With DFT (r2SCAN), we obtain for monoclinic MgInLaTeSe2 in Pm a D_calc of 4.558 g/cm^3, an average distance from each atom to its closest neighbor of 2.845 angstrom, an a-axis lattice constant of 9.250 angstrom, a b-axis lattice constant of 4.463 angstrom, a unit-cell parameter c of 10.14 angstrom and a conventional unit cell angle β of 101.3 deg. Calculations on cubic MoScBa2O6 in Fm-3m with DFT (r2SCAN) (remark: doubtful: it includes the strain energy of another functional's geometry) yield an E_form of -3.1 eV/atom. With DFT (r2SCAN), we obtain for hexagonal In3PdIrHf3 in P-6 (under biaxial strain of +1% in the (11-20) plane) (remark: doubtful) a ΔE vs. the undeformed cell of 2.418 meV atom⁻¹. Calculations on tetragonal Pd8Mo in I4/mmm (+1.5% (001) biaxial strain, out-of-plane dimension fixed) with DFT (r2SCAN) (remark: doubtful) yield a ΔE vs. the undeformed cell of 8.498 meV atom⁻¹. Calculations on hexagonal CoHf6Te2 in P-62m (using the Hf6CoSe2 cell parameters) with WC yield a calculated band gap of 0.0 eV. Calculations on Pb4TiRuO8 in Cmmm with LAK yield a magnetic moment per atom of 0.1 μB per atom. With hybrid DFT (HSE06), we obtain for tetragonal Ca3Sr2Ba in P4/mmm (under biaxial strain of -1% in the (100) plane) a volume of 52 Å^3/atom. With rVV10, we obtain for orthorhombic MnO3Cl in Cmc21 (at 4 GPa) a calculated band gap of 1.5 eV. Calculations on orthorhombic NbCsRb2O4 in Fmm2 with DFT (PBEsol) yield a calculated band gap of 3.5 eV. Calculations on trigonal YGeTaO6 in P-31m with DFT (r2SCAN) yield a volume of 12 Å^3/atom. Calculations on Al3Si5N9O in Pbcm with DFT (r2SCAN) yield a min. optical phonon freq. at Γ (imag. as negative) of -285.7 cm-1, a mean high-frequency relative permittivity of 4.479 and an isotropically averaged refractive index n(λ → ∞) of 2.116. Calculations on Ti5Al11 in P4mm with DFT (PBEsol) yield an average DOS within approximately ±0.4 eV of the Fermi level of 0.480 states/eV per atom. Calculations on rhombohedral PbAl2MgO6 in R3 (using the MgAl2GeO6 cell parameters) with DFT (r2SCAN) yield a modulus of rigidity (Hill average) of 133.9 GPa, a Young's modulus (Voigt–Reuss–Hill average) of 347.2 GPa, a second-order elastic constant C11 of 516.3 GPa, a second-order elastic constant C12 of 249.3 GPa and a second-order elastic constant C13 of 173.4 GPa. With DFT (PBEsol), we obtain for Fe4Co3PdB4 in Amm2 a reflectivity at 589 nm of 56.25 %, a 589 nm refractive index of 3.272, an extinction coefficient k at 589 nm of 3.416, a 193 nm refractive index of 1.615 and an extinction coefficient k at 193 nm of 1.982. With HSE06+D3, we obtain for hexaiodobenzene (periodobenzene) (under biaxial strain of -2.25% in the (001) plane) a maximum first-shell I–neighbour separation r_max of 2.092 angstrom. As measured, IrTi3 (Pm-3n) has a Debye temperature of 239 K (polycrystal, calorimetric, T³ term of the low-temperature heat capacity). Calculations on orthorhombic IrTi3 in Immm with SevenNet-0 (machine-learned potential) yield a Debye temperature derived from elastic moduli of 262.3 K. With hybrid DFT (HSE06), we obtain for monoclinic Ca2GeSe4 in P21/m an E_form of -1.3 eV/atom. With hybrid DFT (HSE06), we obtain for tetragonal ZnCu2Sc in P4/mmm a second-order elastic constant C13 of 80.69 GPa, a second-order elastic constant C33 of 130.0 GPa, a second-order elastic constant C44 of 58.62 GPa, a ν_VRH of 0.298, a polycrystalline longitudinal sound velocity of 4.879 km s⁻¹ and a transverse acoustic velocity v_T in polycrystalline form of 2.615 km s⁻¹. Calculations on Rh4CoPtAl6 in P4/mmm with WC yield an average DOS within approximately ±0.4 eV of the Fermi level of 0.336 states/eV per atom, a spin polarization near the Fermi level of 2.30 % and a largest local magnetic moment (spin contribution) of 0.176 μB. With hybrid DFT (HSE06), we obtain for triclinic Ti10ON in P-1 (+1% strain applied along the [001] axis) a calculated band gap of 0.0 eV. Calculations on tetragonal Ca2KCsAs2 in P4mm with hybrid DFT (HSE06) yield a volume of 36 Å^3/atom. Calculations on tetragonal Ru2NpSi2 in I4/mmm with WC yield a magnetic moment per atom of 0.7 μB per atom. Calculations on orthorhombic SnMgO2 in Pmn21 (using the CdSnO2 cell parameters) with DFT (r2SCAN) (remark: doubtful) yield an electron band mass of 0.60 m_0. With MACE-MPA-0 (machine-learned potential), we obtain for tetragonal Ag3Ba2YO6 in P4/mmm a min. optical phonon freq. at Γ (imag. as negative) of -59.62 cm-1. With PET-OMat-S (machine-learned potential), we obtain for orthorhombic GaZn2Pd4Mg in Amm2 a volume of 15 Å^3/atom. Calculations on cubic IrRe3 in Pm-3m with SCAN yield a volume of 14 Å^3/atom. With DFT (PBEsol), we obtain for a two-dimensional structure of TaSSe an average DOS within approximately ±0.2 eV of the Fermi level of 0.807 states/eV per atom and an average in-plane Young's modulus of the sheet of 99.53 N/m. Calculations on NiSeO3 in Pnma with DFT (PBEsol) (remark: not the ground state) yield a calculated band gap of 0.6 eV. Calculations on TiN2 in Pnnm with DFT (PBEsol) yield an average DOS within approximately ±0.2 eV of the Fermi level of 0.211 states/eV per atom. Calculations on rhombohedral Pb5Mg2S5Se2 in R3m with DFT (PBEsol) yield a volume of 24 Å^3/atom. Calculations on triclinic C14N2H6SeS in P1 with mTASK (remark: doubtful) yield a directionally averaged hole effective mass (harmonic mean) of 0.430 m_0. Calculations on V8Ir in I4/mmm with PET-OMat-S (machine-learned potential) (remark: without LO-TO splitting) yield a highest Γ-point phonon frequency of 324 cm-1.